Simulation summary

DFT (LDA) predicts that ThOTe (P4/nmm) has an average volume per atom of 20.6 Å³ per atom. Experimentally, it has a volume of 21.47 Å³/atom (diffraction).
r2SCAN+D4 gives Cu₂MnAl Heusler alloy an average volume per atom of 12.7 Å³ per atom. Measurements on Cu2MnAl (Fm-3m) find a volume of 13.17 Å³/atom (diffraction).